Bi2SbTe3 in P-3m1 by LDA (remark: doubtful: it includes the strain energy of another functional's geometry) => E_f -0.15 eV/atom
Zn3CdO4 in P-4m2, -0.75% equibiaxial strain in (001) by WC => average volume per atom 12.7 A^3/atom
MoPbF6 in P312 by HSE06 => maximum atom-resolved spin moment 1.729 μB
Mg3Sc2Co2 in C2/m, -1.6% uniaxial strain along [001] by PBEsol => average volume per atom 18.0 A^3/atom
1T-TiS2 by LDA (VWN) (remark: doubtful: it includes the strain energy of another functional's geometry) => E − E(C2/m) -185.9 meV/atom
C7H8Cl2O4 in C2, P = 8 GPa by r2SCAN+D3(BJ)-ATM => average volume per atom 8.5 A^3/atom; vs expt.: C7H8Cl2O4 (C2) at ambient pressure: volume = 11.42 Å³/atom (100 K, diffraction)
MnCo2In3 in P4/mmm by PBEsol => lattice parameter along the a axis 3.020 Å, unit-cell parameter c 10.00 Å, ρ_calc 9.417 g/cc, nearest-neighbor distance averaged over all atoms 2.686 Å
AlZnAgPd in P-43m by HSEsol => density of states within about 0.4 eV of the Fermi energy 0.243 states/eV per atom
SiO2 in P6322, [11-20] axis strained by -2.4%, remaining dimensions unchanged by HSE06 => strong-absorption edge at α = 10 × 10⁴ cm⁻¹ 9.668 eV, optical reflectivity at a wavelength of 589 nm 2.902 %, refractive index at 589 nm 1.411, 589 nm extinction coefficient 0.000, refractive index at 193 nm 1.485, 193 nm extinction coefficient 0.000; vs expt.: unstrained SiO2 (amorphous): refractive index = 1.458 (fibre core)
LuIrFeB2 in I-4m2 by r2SCAN+rVV10 => density of states within about 0.2 eV of the Fermi energy 0.503 states/eV per atom
NbAlPb2O6 in Fm-3m by PET-OMat-S (machine-learned potential) => lowest optical-branch frequency at the BZ center (negative for an imaginary mode) -35.45 cm^-1
MnIr3Pd in Imm2 by r2SCAN-L (remark: not the ground state) => magnetization M 0.51 Bohr magnetons per atom